Computed values

trigonal K9Ti9SbTe17 [P3m1] by DFT (r2SCAN) -> density 4.65 g/cm³, energy above competing phases 42 meV/atom, cohesive energy 3.52 eV/atom, states at Fermi level 0.30 per eV per atom
monoclinic Sc2CrMoN5 [P21/m] by DFT (r2SCAN) -> formation energy -1.2 eV per atom
triclinic Ni2WO5 [P-1] by r2SCAN+rVV10 -> largest atomic moment 1.62 μB, magnetisation 0.00 T, lead of parallel spins over the best other order -25 meV per magnetic atom
triclinic NiSbO(PO4) [P-1] by r2SCAN+U+rVV10 -> density 5.03 g/cm³, energy above competing phases 58 meV/atom
Mn2FeS3 [P4/nmm], (001) surface by DFT (PBEsol) -> surface energy 0.1 J/m²
Sr2La2Mn3AlSi4B12 [C2] by DFT (r2SCAN) -> shear modulus 96 GPa, Young's modulus 225 GPa
monoclinic Mn2TiTe4 [C2/m] by DFT (r2SCAN) -> volume 26 Å³ per atom
cubic Y4RuPt6Ge6 [Im-3m] by DFT (r2SCAN) -> bulk modulus 149 GPa
tetragonal SrLa4Ge2BiO [I4/mcm] by DFT (r2SCAN) -> volume 30 Å³ per atom
trigonal Ni2Pt3 [P-3m1] by DFT (r2SCAN) -> shear modulus 84 GPa, Young's modulus 225 GPa
orthorhombic Y2Te3 [Immm], spin-unpolarized by r2SCAN+rVV10 -> formation energy -1.7 eV per atom
lonsdaleite-type Sn, spin-unpolarized by DFT (r2SCAN) -> volume 35 Å³ per atom; vs observed: Sn (I41/amd): volume = 27.05 Å³/atom (diffraction)